First-principles data

formula  symmetry  system  method  remark  result  expt.
Mo2Re2S3Te5  P3m1, #156  -  DFT (r2SCAN)  -  mean density of states in a window of roughly ±0.4 eV centred on E_F 0.337 states/eV per atom; spin polarisation near the Fermi level 27.26 %; largest atomic spin magnetic moment 0.779 μ_B  -
C12H10Cl2ZnN2O4  P-1  on the lattice of C12H10Cl2HgN2O4  r2SCAN+D3(BJ)  doubtful  m_e* 5.49 m₀  -
Ag2HgSiSTe3  Cm, #8  -  DFT (r2SCAN)  -  average volume per atom 29.4 Å³ per atom  -
In2Ga2SSe3  Pm, #6  -  PET-OMAD-S+D3(BJ) (machine-learned potential)  -  polycrystalline shear modulus in the Voigt-Reuss-Hill approximation 20.20 GPa; Young's modulus (Voigt–Reuss–Hill average) 50.98 GPa; VRH Poisson's ratio 0.262  -
NbGe2  I4/mmm, #139  +1.5% equibiaxial strain in (001), other strain components zero  MACE-MPA-0 (machine-learned potential)  -  E_strain 7.845 meV/atom; mean in-plane stress (negative in compression) 5.003 GPa  -
CdZn2SeTe2  P3m1  +1.5% uniaxial strain along [11-20]  hybrid DFT (HSE06)  -  mean ε_trans -0.426 %  -
HfTe5  Cmcm  -  r2SCAN+D3(BJ)  -  average volume per atom 33.5 Å³ per atom  volume 32.95 Å³/atom (diffraction)
LaSb2  Cmmm, #65  lattice fixed to that of LaBi2  r2SCAN-L  -  mean density of states in a window of roughly ±0.2 eV centred on E_F 0.455 states/eV per atom  -